DFT results

- triclinic C2H7N3O2 (P-1): TASK electron effective mass m* 4.02 m_e
- triclinic C6H8Tl2O4 (P-1): r2SCAN+D3(BJ) electron effective mass m* 0.66 m_e
- tetragonal Ru7Ir (P4/mmm): SevenNet-0 (machine-learned potential) (remark: doubtful: it relaxed to a cell whose proportions differ from the given one's by over 8%) lowest ω_opt(Γ) (< 0 if imaginary) -123.0 cm⁻¹
- tetragonal TiMnFe2Ir2Al2 (P-4m2), P-4m2 site ordering, fraction of unlike pairs = 67%: DFT (PBEsol) magnetic moment 0.4 μB/atom
- Ti4W5 (P-3m1): HSE03 calculated bandgap 0.0 eV
- rhombohedral Sn2C11Si (R3m): r2SCAN meta-GGA mass density 5.237 g cm⁻³, mean nearest-neighbour distance 1.687 Å, lattice constant a 2.723 Å, unit cell dimension c 58.92 Å, mean bond length between the C site and its 4 nearest neighbours 1.671 Å
- Ga3InN2As2 (Pm): MACE-MPA-0 (machine-learned potential) (remark: without LO-TO splitting) highest optical phonon frequency at Γ 438 cm⁻¹
- orthorhombic Zr2ZnAl (Pmmm): GAM atomic volume 19 A^3/atom
- tetragonal Cs2CuBrCl6 (I4/mmm): DFT (PBEsol) calculated Eg (direct) 0.540 eV
- monoclinic digallium trisulfide (Cc), +2.4% biaxial strain parallel to (001): r2SCAN meta-GGA electron effective mass m* 0.30 m_e
- Hf5Os4Co (P4/mmm): HSE12s near-Fermi-level density of states (DOS, window half-width ≈ 0.2 eV) 0.179 states/eV per atom
- kesterite copper zinc tin selenide (I-4): PBEsol+D3(BJ) atomic volume 23 A^3/atom; vs experiment: Cu2ZnSnSe4 (I-42m): volume = 22.93 Å³/atom (diffraction)
- monoclinic Ca2GeS4 (P21/m), uniaxial [001] strain of -2.4%: revPBE0 calculated bandgap 4.1 eV
- triclinic C17H10N5O8S4 (P-1): rVV10 calculated Eg (direct) 0.785 eV
- tetragonal Tl2NaLaF6 (I4/m): DFT (PBEsol) electron effective mass m* 0.51 m_e
- tetragonal ordered CdS0.25Se0.25Te0.5 (P-4m2): SevenNet-l3i5 (machine-learned potential) elastic tensor component C44 17.82 GPa, νH 0.354, longitudinal sound velocity vl (polycrystalline) 3.281 km s⁻¹, transverse wave speed cT in a polycrystalline solid 1.559 km s⁻¹, Debye temperature derived from elastic moduli 164.5 K